First-principles data

Calculations on GdCN2F (#63) (lattice fixed to that of LaCN2F) with HSE06 hybrid DFT yield a largest local magnetic moment (spin contribution) of 6.857 μB.

Calculations on the molybdenum vanadium sulfide MoVS4 (#160) with TASK yield a largest local magnetic moment (spin contribution) of 1.198 μB.

With HSE06 hybrid DFT, we obtain for the magnesium manganese selenide MgMnSe2 (#123) (under 10 GPa pressure) (remark: not the ground state) a largest local magnetic moment (spin contribution) of 4.602 μB.

With HSE06 hybrid DFT, we obtain for Cr4SnS8 (F-43m) (spins up-up-down-down) a largest local magnetic moment (spin contribution) of 2.911 μB.

Calculations on the vanadium niobium tantalum oxide VNbTaO6 (#102) (ferromagnetic configuration) with rSCAN yield a largest local magnetic moment (spin contribution) of 2.327 μB.

Calculations on the lithium indium nickel fluoride Li2InNiF8 (#65) (under 3 GPa pressure) with DFT (PBEsol) yield a largest local magnetic moment (spin contribution) of 0.790 μB.

When BiCrO3 (C2/c) is measured, the ordered moment is 2.55 μB (for Cr, by neutron diffraction). With LAK, we obtain for bismuth chromite (#161) (remark: not the ground state) a largest local magnetic moment (spin contribution) of 2.839 μB.

With GAM, we obtain for PbMoF6 (R-3) a largest local magnetic moment (spin contribution) of 1.765 μB.

Measurements on unstrained VAu4 (I4/m) find an ordered moment of 1 μB (for V, pulsed-field magnetization). With DFT (PBEsol), we obtain for intermetallic VAu4 (#12) ([010]–[100] shear strain: +2.4%) (remark: doubtful: the result may have an error that comes from the set-up or the analysis) a largest local magnetic moment (spin contribution) of 2.012 μB.

Calculations on the barium silver manganese oxide BaAg2MnO4 (#23) with MS1 yield a largest local magnetic moment (spin contribution) of 2.600 μB.

Calculations on the indium manganese iodide InMnI3 (#12) with optB88-vdW yield a largest local magnetic moment (spin contribution) of 4.560 μB.

Calculations on the yttrium vanadium oxide Y2V2O7 (#227) (under 4.5 GPa pressure) with HSE06 hybrid DFT yield a largest local magnetic moment (spin contribution) of 0.995 μB.

Calculations on the barium manganese bismuth oxide BaMnBi2O8 (#12) with DFT (PBEsol) yield a largest local magnetic moment (spin contribution) of 2.499 μB.

With rMS-RPBEl, we obtain for CrAuSe4 (P2/m) (spins parallel) a largest local magnetic moment (spin contribution) of 3.033 μB.

Calculations on NiNbGe2 (P4/nmm) (spins alternating (110) planes) with DFT (PBEsol) yield a largest local magnetic moment (spin contribution) of 0.001 μB and an energy with respect to the ferromagnetically initialized state of 5.32 meV per Ni atom.

When unstrained TlMnF3 (cubic perovskite, Pm-3m) is measured, the ordered moment is 4.9 μB (for Mn, 4.2 K, neutron diffraction). With DFT (PBEsol), we obtain for cubic perovskite thallium manganese trifluoride (uniaxial strain ε = +1% along [001]) a largest local magnetic moment (spin contribution) of 4.478 μB, an E_MCA (positive: easy axis, negative: easy plane) of -0.001 meV per atom, a magneto-crystalline anisotropy energy (MAE) per volume (positive values favour an easy axis) of -0.011 MJ/m³, a μ_orb of the most magnetic element of -0.001 μB, an elastic strain energy of 0.236 meV per atom and an applied uniaxial stress (σ > 0 for tension) of 0.795 GPa.